DFT results

| formula | symmetry | system | experiment | theory | remark | result |
|---|---|---|---|---|---|---|
| half-Heusler NiScSb | - | neutral Sc vacancy, vs. pure elements, 24 atoms/cell | - | r2SCAN+rVV10 | doubtful: it includes the strain energy of another functional's geometry | E_f 4.2 eV |
| 3R-CaSi₂(112̄0) | - | d_slab = 3.8 Å | - | r²SCAN | - | average nearest-neighbor distance 2.475 Å; vertical distance between the film's topmost and bottommost nuclei 1.991 Å; smallest interatomic separation 2.241 Å |
| hcp Al(101̄0) | No. 194 | d_slab = 7.4 Å | Al (Fm-3m): work function = 4.08 eV (approximate, electrode metal) | MS2 | - | E_vac − EF 4.2 eV |
| HfZrCl8 | P2 | - | - | PBE0 | - | calculated bandgap 5.6 eV |
| monteponite (CdO) | - | (001) surface, d_slab = 9.4 Å | CdO (Fm-3m): mean surface energy = 0.5 J/m² (rough surface enthalpy from heat of dissolution of powder, heat of solution calorimetry) | GGA-PBEsol | - | surface formation energy 0.7 J/m² |
| MnP-type PdSi | Pnma | - | formation enthalpy = -57.8 kJ/mol | SevenNet-l3i5 (machine-learned potential) | - | ΔHf -0.5 eV/atom |
| Nb₃ZrC₄ | No. 166 | - | - | rev-vdW-DF2 | - | DOS within ~0.4 eV of EF 0.337 states/eV per atom |
| Fe3Sn | Fm-3m | (110) surface, 8.4 Å film | - | GGA-PBEsol | - | total magnetic moment per atom 1.8 μB/atom |
| wurtzite AlP | P63mc | (11-20) surface, 7.8 Å film | - | GGA-PBE | - | ionisation energy 5.9 eV |
| Ir₃Li(100) | No. 44 | d_slab = 8.0 Å | - | GGA-PBEsol | - | E_vac − EF 4.5 eV |
| Ga₃Se₂S | No. 8 | freestanding sheet, 2-layer slab | - | PBE+D3(BJ) | - | average nearest-neighbor distance 2.417 Å; z_max − z_min of the atomic positions 12.84 Å; avg. interlayer spacing 7.915 Å |
| AuLiF₆ | No. 148 | - | a = 5.003, c = 13.716 Å (299 K, synchrotron powder XRD) | r²SCAN | doubtful | lattice constant a 4.962 Å |
| cassiterite (SnO₂) | - | (100) surface, d_slab = 11.9 Å | bulk SnO2 (rutile, P42/mnm): band gap = 3.5 eV | HSEsol | - | calculated bandgap 2.9 eV |
| Sn₄Pt₃PdTi₄ | No. 215 | - | - | rSCAN | - | harmonic average of the effective mass of holes over crystal directions 0.755 m0 |
| heazlewoodite (Ni₃S₂) | - | - | formation enthalpy = -216 kJ/mol (298.15 K, high-temperature oxide-melt solution calorimetry) | GGA-PBEsol | doubtful: it includes the strain energy of another functional's geometry | ΔHf -0.4 eV/atom |
| CuNi(112̄0) | No. 187 | d_slab = 3.7 Å | - | GGA-PBEsol | - | average nearest-neighbor distance 2.363 Å; vertical distance between the film's topmost and bottommost nuclei 2.419 Å; smallest interatomic separation 2.248 Å |